First-principles data

According to GGA-PBE, TaSi3C4 in P3m1 (-0.8% uniaxial strain along [0001]) has a theoretical E$_{gap}$ of 0.00 eV. At the rigid-ion Morse (force field) level, GeSi$_3$O$_8$ in P3, trigonal (+1.2% biaxial strain in the (0001) plane) shows an energy difference ΔE with respect to the unstrained lattice of 2.087 meV/atom and a mean in-plane stress (negative in compression) of 1.601 GPa. At the GGA-PBEsol level, lead tin ruthenium oxide (Pb$_3$SnRu$_2$O$_9$) in P4/mmm, tetragonal (+1% biaxial strain in the (110) plane) shows a strain perpendicular to the (110) plane of -0.911 %. According to GGA-PBEsol, a sheet of CoBr2 (+1.6% uniaxial strain along a shortest lattice vector) has an average DOS within approximately ±0.2 eV of the Fermi level of 1.579 states/eV per atom, an electron spin polarization in an energy window around E$_F$ of -90.35 %, a largest local magnetic moment (spin contribution) of 2.364 μB, an energy difference ΔE with respect to the unstrained lattice of 0.306 meV/atom and a uniaxial stress as force per unit width (positive for tension) of 0.368 N/m. At the PET-OMAD-S (machine-learned potential) level, tantalum palladium germanide (TaPdGe) in P4/nmm, tetragonal shows a minimum optical phonon frequency ω$_{min}$ at the Γ point (imaginary modes negative) of 76.24 1/cm. According to MACE-MPA-0 (machine-learned potential), GeSiO4 in I-4 (-2% uniaxial strain along [100]) has an energy difference ΔE with respect to the unstrained lattice of 1.124 meV/atom and a longitudinal stress in uniaxial tension (+) or compression (−) of -1.079 GPa. At the SevenNet-0 (machine-learned potential) level, W2MoN3 in Imm2 shows a heat of formation of -0.29 eV atom⁻¹. At the PET-OMat-S (machine-learned potential) level, hafnium tantalum niobium nitride (HfTaNb$_2$N$_4$) in P2/m, monoclinic (at 5 GPa) shows a volume per atom of 11.0 Å3/atom. According to r²SCAN+SOC, Ru2PS2Br in P21 (+2.25% biaxial strain in the (001) plane, other dimensions held) has a theoretical E$_{gap}$ of 0.00 eV. In the lab, unstrained WSe2 (2H, P63/mmc) shows a = 3.286 Å. In the lab, unstrained WSe2 (P63/mmc) shows a density of 9.2 g/cm³. At the PBE+D3(BJ) level, 2H-WSe$_2$ in P6$_3$/mmc, hexagonal (+1% uniaxial strain along [1-100]) shows an a of 3.304 Å, a length of lattice vector c of 12.77 Å, a calculated density of 9.459 g/cm3, a ⟨d$_{NN}$⟩ of 2.536 Å, a shortest Se–neighbor distance in the first coordination shell of 2.536 Å and a longest Se–X distance (X = first-shell neighbor) of 2.543 Å. In experiments on HfO2 (phase not stated), the formation enthalpy is -271.1 kcal/mol (298 K). According to GGA-PBE, o-HfO$_2$ in Pca2$_1$, orthorhombic (remark: doubtful: it includes the strain energy of another functional's geometry) has a heat of formation of -3.50 eV atom⁻¹. At the DFT-LDA level, CSi$_{11}$ in R3, rhombohedral shows a volume per atom of 17.6 Å3/atom. At the DFT-LDA level, AlBNAs in P$\bar{6}$m2, hexagonal shows a C$_{13}$ of 6.26 GPa, a C$_{33}$ of 34.34 GPa and a C$_{44}$ of 9.49 GPa. At the GGA-PBE level, a sheet of TiSnSe4 shows an a of 3.647 Å, a unit cell dimension b of 6.632 Å, a ⟨d$_{NN}$⟩ of 2.614 Å, a thickness t measured between outermost atomic centres of 3.163 Å, a shortest Sn–neighbor distance in the first coordination shell of 2.724 Å and a longest Sn–X distance (X = first-shell neighbor) of 2.774 Å. At the GGA-PBEsol level, titanium selenide (TiSe$_2$) in P4$_2$/nmc, tetragonal (at 8 GPa) shows a minimum optical phonon frequency ω$_{min}$ at the Γ point (imaginary modes negative) of -73.29 1/cm. At the r²SCAN level, potassium gadolinium oxide (KGdO$_2$) in R$\bar{3}$m, rhombohedral shows a theoretical E$_{gap}$ of 3.78 eV. At the MACE-MPA-0 (machine-learned potential) level, tantalum chromium nitride (TaCrN$_2$) in P$\bar{6}$, hexagonal shows a minimum optical phonon frequency ω$_{min}$ at the Γ point (imaginary modes negative) of 70.55 1/cm. As measured, unstrained Ba2LaNbO6 (C2/m) has a volume of 15.61 Å³/atom (300 K, diffraction). According to PET-MAD-S 1.6 (machine-learned potential), Ba2LaNbO6 in C2/m (+2% biaxial strain in the (100) plane) has a volume per atom of 16.6 Å3/atom. According to DFT-LDA, indium gallium phosphide (InGaP$_2$) in P3m1, trigonal (-0.8% uniaxial strain along [0001]) has an energy difference ΔE with respect to the unstrained lattice of 0.717 meV/atom and a longitudinal stress in uniaxial tension (+) or compression (−) of -1.234 GPa. According to PET-OMat-S (machine-learned potential), the Ir-Pt-Al compound IrPt$_3$Al$_6$ in P3m1, trigonal has a C$_{44}$ of 78.34 GPa. When Cu2ZnSnS4 (I-4) is measured, the volume is 20.02 Å³/atom (293 K, diffraction). At the r²SCAN level, Cu2ZnSnS4 in I-4 shows a volume per atom of 19.8 Å3/atom. As measured, unstrained MnB2 (P6/mmm) has an ordered moment of 2.6 μB (powder, for Mn, neutron diffraction). At the optB88-vdW level, manganese boride (MnB$_2$) in P6/mmm, hexagonal (-1.2% biaxial strain in the (11-20) plane) (remark: not the ground state) shows an average DOS within approximately ±0.2 eV of the Fermi level of 0.320 states/eV per atom, a Fermi velocity averaged over the Fermi surface of 4.835 10⁵ m/s, an electron spin polarization in an energy window around E$_F$ of 0.08 % and a largest local magnetic moment (spin contribution) of 1.766 μB. According to GGA-PBEsol, strontium titanium hafnium oxide (Sr$_2$TiHfO$_6$) in P4/mmm, tetragonal has a calculated density of 6.380 g/cm3, a ⟨d$_{NN}$⟩ of 2.134 Å, an a of 4.028 Å, a length of lattice vector c of 7.980 Å and an average distance from the Hf site to its 6 nearest neighbors of 2.036 Å. According to PBE+D3(BJ), the In-Ga-Bi compound InGaBi$_2$ in P$\bar{4}$m2, tetragonal (remark: doubtful: it includes the strain energy of another functional's geometry) has a heat of formation of 0.09 eV atom⁻¹. At the r²SCAN level, Ni$_3$Pt$_2$Ge$_2$Si$_3$ in P3m1, trigonal (at 12 GPa) shows a change in cell volume of -7.574 %. At the PBE+D3(BJ) level, GaInAsSb in R3m, rhombohedral shows an average DOS within approximately ±0.2 eV of the Fermi level of 0.118 states/eV per atom. In the lab, Al0.5In0.5N (alloy, wurtzite, P63mc) shows an optical gap of 2.56 eV (film, sputtered on sapphire, degenerate n-type 10^20-10^21 cm-3, Burstein-Moss shifted). According to PBE0@PBE, InAlN2 in R3m (at 1.5 GPa) has a theoretical lowest direct bandgap of 2.554 eV. According to GFN1-xTB (tight binding), Pb$_5$SSe$_2$Te$_2$ in R3m, rhombohedral (+2.4% biaxial strain in the (0001) plane) has a volume per atom of 27.2 Å3/atom. According to PET-OMat-S+D3(BJ) (machine-learned potential), Mg4SSeTe2 in Pm has a Voigt–Reuss–Hill shear modulus of 12.13 GPa, an isotropic Young's modulus in the Voigt–Reuss–Hill (VRH) scheme of 33.29 GPa, a Voigt-Reuss-Hill Poisson ratio ν$_{VRH}$ of 0.372, a polycrystalline longitudinal sound velocity of 4.173 km s⁻¹, a polycrystalline transverse sound velocity of 1.885 km s⁻¹ and a θ$_D$ from the mean sound velocity of 208.0 K. At the DFT-LDA level, Sn2Ge3Si3 in P3m1 (remark: doubtful) shows a Voigt–Reuss–Hill shear modulus of 41.04 GPa, an isotropic Young's modulus in the Voigt–Reuss–Hill (VRH) scheme of 103.1 GPa, a C$_{11}$ of 123.4 GPa, a C$_{12}$ of 54.78 GPa, a C$_{13}$ of 28.53 GPa and a C$_{33}$ of 163.2 GPa. According to r²SCAN, magnesium zinc oxide (MgZn$_5$O$_6$) in P3m1, trigonal (-2% uniaxial strain along [1-100]) has an a of 3.206 Å, a length of lattice vector c of 15.68 Å, a calculated density of 5.245 g/cm3, a ⟨d$_{NN}$⟩ of 1.969 Å, a shortest O–neighbor distance in the first coordination shell of 1.954 Å and a longest O–X distance (X = first-shell neighbor) of 1.983 Å. According to PBE+D3(BJ), ReSnSSe$_3$ in P3m1, trigonal (-2% biaxial strain in the (0001) plane) has an average DOS within approximately ±0.2 eV of the Fermi level of 0.632 states/eV per atom, an energy difference ΔE with respect to the unstrained lattice of 7.441 meV/atom and a mean in-plane stress (negative in compression) of -2.730 GPa.